With r2SCAN+U, we obtain for Li2 Mg5 O14 Si4 (P$\bar{1}$, triclinic) (no spin) a mass per unit volume of 2.91 g/cm^3. With HSE06, on the structure from r2SCAN+U, we obtain for tetragonal Ba2YCu3O6 (P4/mmm) an optical permittivity ε$_{opt}$ of 4.57. Calculations on Co4 Cu1 S8 (F$\bar{4}$3m, cubic) with time-dependent r2SCAN yield a main EELS peak energy (TDDFT) of 23.2 eV. With r2SCAN+rVV10, we obtain for ZnMnAl4S8 (P-4) a mean free path above which phonons carry half of the heat at 300 K (Boltzmann transport, r²SCAN) of 127.9 nm and a Γ$_{4ph}$/Γ$_{total}$ of heat-carrying phonons at 300 K (r2SCAN, BTE) of 7.0 %. Calculations on Ag1 Ca1 O4 P1 (Cmcm, orthorhombic) with at 0 K, the Pockels tensor yield a largest component of the clamped Pockels tensor of 0.00 pm/V, a max. n³r^S/ε (ε parallel to the field) of 0.00 pm/V and a constant-strain EO figure of merit n³r in the most favorable direction of 0.0 pm/V. Calculations on ScReAl (Imma) with r2SCAN yield a formation energy of -0.5 eV atom⁻¹. Calculations on Y2CuSn6 (Cmmm) with r2SCAN yield a compression modulus of 66 GPa. In the lab, K2NaCrF6 (Fm-3m) shows a volume of 14.17 Å³/atom (293 K, diffraction). Calculations on elpasolite K$_{2}$NaCrF$_{6}$ with r2SCAN+U yield a volume per atom of 14 A^3/atom. With r2SCAN, we obtain for Ni3 Pd1 Si4 (P2$_{1}$/m, monoclinic) an intrinsic resistivity at 300 K of 14 uOhm cm. With a fit to the RPA's screening (on r2SCAN's bands), we obtain for Br1 Ca6 I2 N3 (P$\bar{3}$m1, trigonal) a range-separation parameter μ of 1.27 Å⁻¹. With r2SCAN+DMFT at 600 K with J = 1 eV and a fixed double counting, we obtain for Fe4 Ge1 Rh1 (P4/mmm, tetragonal) (j: 1.0, double counting: fixed, bands: r2scan, kelvin: 600) a relative change in ρ at one-tenth of the assumed scattering rate of 4 %, a thermoelectric power factor S²σ of the paramagnetic phase at 600 K from DMFT of 0.4 μW/(cm K²) and a κ$_{e}$(600 K) from paramagnetic DMFT of 11.9 W/m·K. With r2SCAN+rVV10 with independent particles and HSE06's gap, we obtain for Al2 Si1 Te1 (C2/m, monoclinic) a variation of the optical absorption onset with polarisation of 0.56 eV, an independent-particle electronic dielectric constant of 10.26, a theoretical maximum solar cell efficiency for a film 500 nm thick of 6.4 % and an optical absorption coefficient α at 589 nm of 2.55 per μm. Calculations on Ba2 O6 Te1 Zn1 (Fm$\bar{3}$m, cubic) with DD-r2SCANH with spin-orbit coupling yield a DD-r²SCANH E$_{g}$(min. direct) − E$_{g}$(fundamental) of 0.00 eV. Calculations on Ba1 O4 Y2 (Pnma, orthorhombic) (element: Ba) with r2SCAN, harmonic yield a square root of the one-axis MSD of barium atoms at 298 K calculated with the r²SCAN functional of 0.079 Å. Calculations on Hf1 N2 Zn1 (P3m1, trigonal) (temperature: 300, mass of: N, mass: 7.0) with Boltzmann equation in the hybrid HSE06, with N's mass set to 7 yield a relative coherence contribution to the lattice thermal conductivity at 300 K (BTE, HSE06, mass of one element modified) of 1.74 %, a relative contribution of four-phonon processes to the scattering of heat-carrying modes at 300 K, from the HSE06 Boltzmann transport equation with the atomic mass of one element modified of 7.9 %, a median mean free path for heat conduction at 300 K from the phonon Boltzmann equation with HSE06 and a modified mass for one element of 44.1 nm, an a-axis lattice thermal conductivity at 300 K (BTE, HSE06, atomic mass of one element modified) of 11.85 W/m·K, a κ$_{L}$ along b at 300 K (BTE, HSE06, one element's mass modified) of 11.85 W/m·K and a κ$_{lat}$,c (300 K, BTE, HSE06, mass substitution on one element) of 10.17 W/m·K. Experimentally, AgBiP2S6 (P-1) has a volume of 21.67 Å³/atom (293 K, diffraction). With r2SCAN+rVV10, we obtain for AgBiP2S6 (P-1) a volume per atom of 22 A^3/atom. Calculations on half-Heusler ZrCoBi with r2SCAN yield a shear modulus of 70 GPa and a Young's modulus of 178 GPa. With r2SCAN with the coupling to phonons, we obtain for C1 N1 Ti2 (P4/mmm, tetragonal) a γ (r2SCAN, with SOC correction if any) of 4.38 mJ/(mol K²). With HSE06 with spin-orbit coupling where it matters, we obtain for tetradymite-type Bi$_{2}$Te$_{2}$Se (R$\bar{3}$m, rhombohedral) a m$_{e}$* of 0.22 m0. Calculations on Ba3 Bi1 N1 (P6$_{3}$/mmc, hexagonal) with r2SCAN yield a compression modulus of 27 GPa. With the Boltzmann equation for a metal (on r2SCAN's electron-phonon coupling, with PBEsol's spin-orbit correction), we obtain for C1 La3 Pb1 (Pm$\bar{3}$m, cubic) an electron mean free path λ (300 K) of 2.8 nm, an intrinsic (phonon-limited) resistivity ρ at 300 K of 99.81 uOhm cm, a ρ(300 K) for 8 nm × 8 nm wire (r2SCAN, SOC-corrected where applicable) of 123.4 uOhm cm, a Drude relaxation time at 300 K (r2SCAN, with any spin-orbit correction) of 5.8 fs, a resistivity anisotropy ρ$_{max}$/ρ$_{min}$ (r2SCAN, with any spin-orbit correction) of 1.00 and a phonon-limited resistivity at 300 K along the most conductive direction (r2SCAN, with any spin-orbit correction) of 99.81 uOhm cm. Calculations on Hf1 O6 Si2 (C2/c, monoclinic) with Boltzmann equation in r2SCAN yield a ratio of coherence conductivity κ$_{c}$ to total lattice thermal conductivity κ$_{L}$ at 300 K (BTE with the r2SCAN functional) of 2.73 %, a r2SCAN anisotropy ratio (max/min) of the lattice thermal conductivity κ$_{L}$ at 300 K of 1.54, a lattice thermal conductivity along the least conductive direction at 300 K (r2SCAN) of 8.86 W/m·K, a mean fractional phonon linewidth ⟨Γ/ω⟩ at T = 300 K from r²SCAN of 1.1 % and a directionally averaged lattice thermal conductivity κ$_{L}$ at 300 K from the r2SCAN phonon BTE of 10.75 W/m·K. Calculations on Cu2 Mg1 Y2 (P4/mbm, tetragonal) with isotropic Eliashberg theory in r2SCAN yield an isotropic Eliashberg T$_{c}$ (r2SCAN, SOC-corrected where applicable) of 3.1 K. With HSE06, we obtain for In2 S3 Te1 Zn1 (P2/m, monoclinic) a calculated E$_{g}$ of 1.6 eV. With strained cells' levels (r2SCAN, without spin-orbit coupling), we obtain for ZrGeTe4 (Cmc21) (temperature: 600, bands: hse06, carriers: electrons, doping: 19) a CBM deformation potential E$_{def}$ of 1.6 eV. When Lu2O3 (Ia-3) is measured, the highest zone-centre phonon is 612 cm⁻¹ (Raman). With r2SCANh, we obtain for bixbyite Lu$_{2}$O$_{3}$ (remark: without LO-TO splitting) a maximum zone-center phonon frequency (no LO-TO splitting) of 621 cm^-1. When Ga2 P4 Sr3 (C2/c) is measured, the density is 3.931 g/cm³ (monoclinic, single crystal, 200 K, X-ray density). With r2SCAN+U, we obtain for Ga2 P4 Sr3 (C2/c, monoclinic) a mass per unit volume of 3.89 g/cm^3 and a formation energy with respect to competing phases of -13 meV/atom. Calculations on stibioclaudetite (SbAsO3) (P21/c) with Boltzmann equation in r2SCAN+rVV10 yield a ratio of coherence conductivity κ$_{c}$ to total lattice thermal conductivity κ$_{L}$ at 300 K (BTE with the r2SCAN functional) of 7.51 %, a κ$_{lat}$ anisotropy (most conductive over least conductive direction) at T = 300 K in r2SCAN with a dispersion correction of 2.58, a lowest principal lattice thermal conductivity at 300 K from the phonon Boltzmann equation with r2SCAN force constants of 1.39 W/m·K, a mean phonon Γ/ω (r2SCAN+vdW, 300 K) of 2.2 % and a directionally averaged lattice thermal conductivity κ$_{L}$ at 300 K from the r2SCAN phonon BTE of 2.33 W/m·K. With r2SCAN+U, we obtain for B2 Cr1 O6 Sc1 (R$\bar{3}$, rhombohedral) (remark: without scattering by spins) a κ$_{ph}$,a (300 K, r2SCAN+U BTE) of 26.55 W/m·K, a r2SCAN+U phonon thermal conductivity in the b direction at 300 K from the Boltzmann transport equation of 26.55 W/m·K, a lattice thermal conductivity along the c axis at 300 K (BTE, r2SCAN+U) of 21.05 W/m·K, a maximum directional κ$_{L}$ at 300 K from the r2SCAN+U phonon Boltzmann transport equation of 26.55 W/m·K and an average lattice thermal conductivity of the isotopically pure crystal at 300 K (BTE, r2SCAN+U) of 24.98 W/m·K. With DD-r2SCANH, we obtain for Cu1 O2 Tm1 (R$\bar{3}$m, rhombohedral) (remark: 4f levels left out) a calculated E$_{g}$ of 4.6 eV. Calculations on rock-salt ZrC (Fm-3m) with r2SCAN yield a phonon-limited resistivity at 300 K along the most conductive direction (r2SCAN, with any spin-orbit correction) of 18.22 uOhm cm. With Meep, on r2SCAN+U with the gap of HSE06, we obtain for Lu1 O4 W1 (P2/c, monoclinic) a wire-grid polarizer extinction ratio at 365 nm of 1.6 dB and an optical transmission through the wire-grid polarizer (WGP) at 365 nm of 93 %.